crystal  symmetry  case  functional  remark  result  experimental value
In$_2$TeSe  P$\bar{6}$m2, No. 187  -  r2SCAN meta-GGA  -  electronic dielectric permittivity ε$_{el}$ (r2SCAN meta-GGA) 7.71  -
ThCu$_2$Ge$_2$ (103) surface  I4/mmm, No. 139  -  r2SCAN meta-GGA  -  specific surface energy 0.91 J/m^2  -
FeTiO3  P-1  -  r²SCAN+U  -  modulus of rigidity 67 GPa; tensile modulus 178 GPa  -
CaHfSb$_2$  R$\bar{3}$m, No. 166  -  GGA-PBEsol  -  modulus of rigidity 33 GPa; tensile modulus 83 GPa  -
Hf$_3$HgC  Cmcm, No. 63  -  r2SCAN meta-GGA  -  average volume per atom 17.9 Å³ per atom  -
HgInGaS$_4$ (102) surface  I$\bar{4}$, No. 82  -  r²SCAN+rVV10  -  specific surface energy 0.63 J/m^2  -
magnesium germanium phosphide  I$\bar{4}$2d, No. 122  -  r2SCAN meta-GGA  -  minimum site-exchange energy of two unlike atoms 1.52 eV  -
CuIn3As2Se2  P-4m2  interstitial F  a hydrogen-like model (on r²SCAN+rVV10's band mass)  a hydrogen-like estimate  acceptor level above the VBM 0.14 eV; ionization energy of the deepest defect level, measured from the nearer band edge 0.14 eV  -
wulfenite (lead molybdate)  -  -  HSE06 hybrid DFT  -  average volume per atom 15.2 Å³ per atom  volume 14.88 Å³/atom (diffraction)
RaCa$_7$Zr$_{12}$O$_{32}$  Cm, No. 8  -  r2SCAN meta-GGA  -  ρ 4.61 g/cc; formation energy with respect to competing phases 77 meV/atom; cohesive energy 6.92 eV/atom  -
BaBi$_2$O$_4$  C2/m, No. 12  -  G0W0 with spin-orbit coupling  -  calculated bandgap 4.02 eV  -
HoTiGe  P4/nmm, No. 129  -  r2SCAN meta-GGA  -  ΔE$_f$ -0.82 eV/atom  -
ZrNi$_4$In (111) surface  F$\bar{4}$3m, No. 216  spin polarization neglected  GGA-PBEsol  -  specific surface energy 1.93 J/m^2  -
MnNi$_3$Ge$_2$ (0001) surface  P6$_3$/mmc, No. 194  -  r2SCAN meta-GGA  -  specific surface energy 1.29 J/m^2  -
Zr5AlSb3  P63/mcm  interstitial O  r2SCAN meta-GGA  -  binding energy of a single interstitial O atom 2.64 eV; relaxation volume of one O interstitial 8.5 Å³; change in total magnetic moment of the cell on adding one O atom 0.00 μB  -
cadmium diarsenide (100) surface  P2$_1$/c, No. 14  -  r2SCAN meta-GGA  on (100), next to As and Cd  r²SCAN barrier height E$_b$ for dissociative chemisorption of gaseous H$_2$ 1.035 eV; energy of dissociatively adsorbed H$_2$ with adjacent fragments, using the r²SCAN functional 0.56 eV; r2SCAN transition-state energy for H$_2$ dissociation 1.04 eV  -